First-principles data

According to PBEsol, the (001) surface of CuPdBiSe3 (P2_12_12_1) (20.0-Å-thick slab) has a computed minimum direct energy gap of 0.470 eV.
Measurements on GaAl2N3 (alloy, P63mc) find a band gap of 4.87 eV (film, optical transmittance and reflectance). According to HSE06, the (10-10) surface of GaAl2N3 (P31m) (9.4-Å-thick slab) has a computed minimum direct energy gap of 3.850 eV.